Calculated properties

formula	symmetry	case	experiment	functional	remark	result
SnGe3Si2N8	R3m	neutral V_N defect (next to 2 Ge and 2 Si), 28-atom simulation cell	-	PBEsol	-	mean outward relaxation of the nearest neighbours around the defect 0.031 Å; largest displacement of a host atom 0.172 Å
NiPt3O8	P-3m1	-	-	PBE	-	CBM effective mass 1.91 m_e
PdCuSn2	Pnnm	(010) surface plane, d_slab = 10.6 Å	-	RPBE	doubtful: it includes the strain energy of another functional's geometry	surface energy σ 0.71 J m⁻²
SnPtS2Se2	P3m1	neutral Sn-on-Se antisite (next to 3 Pt), 24-atom cell	-	LDA	-	calculated energy separation between the highest filled and lowest empty states 0.000 eV
LaRhSi3	I4mm	(100) surface, 8.5 Å film	-	r2SCAN	-	surface energy σ 1.22 J m⁻²
Ge3Si3N8	R3	C_N defect (next to 3 Si), on 1 of 16 sublattice sites	-	PBEsol	-	substitutional energy 2.93 eV
wurtzite CdTe	P63mc	(10-10) surface, 7.9 Å film	CdTe (P63mc): band gap 1.47 eV (film, UV-Vis absorption)	HSE03	-	calculated bandgap 2.01 eV
RuO2	P42/mnm	(100) surface plane, d_slab = 8.9 Å	RuO2 (tetragonal, P42/mnm): work function 5.2 eV	r2SCAN	-	WF 5.78 eV
HfTaTe4	P2/m	Bi_Te defect (next to 2 Hf and 1 Ta), on 1 of 16 sublattice sites	-	LDA	doubtful: the cells may differ in a second way, such as a distortion that only some of them made, so their differences needn't come from the stated change	density of states N(E) averaged over approximately EF ± 0.4 eV 0.484 states/eV per atom
Sb3GaSe4Te2	Cm	-	-	r²SCAN+D3(BJ)	-	calculated direct band gap 0.579 eV
CdMnSSe	R3m	-	-	PBEsol	-	unit-cell edge length a 3.776 Å; c 18.72 Å
MgSnN2	R3m	(11-20) surface plane, d_slab = 5.1 Å	bulk MgSnN2 (alloy, Fm-3m): band gap 2.3 eV	PBE	doubtful: the gap is so narrow that the bands may be crossed or inverted	calculated direct band gap 0.237 eV
Ga2AlAs3	Cm	neutral O_i defect, -1.6% equibiaxial strain in (10-10) ∥ cubic {211}, supercell size: 24 atoms	-	HSE06@PBE	-	calculated widest gap in the density of states around EF 1.347 eV; calculated energy separation between the highest filled and lowest empty states 1.347 eV
Sn5SiGe6	P3m1	-	-	PBEsol	-	unit-cell edge length a 4.223 Å; c 21.18 Å
orthorhombic tridymite (SiO2)	C2221	(110) surface, 8.7 Å film	SiO2 (amorphous): ionisation energy 9.4 eV	PBEsol	-	valence band maximum below the vacuum level 8.28 eV
rock-salt YN	-	(001) surface plane, d_slab = 22.1 Å	-	PW91	-	valence band maximum below the vacuum level 3.25 eV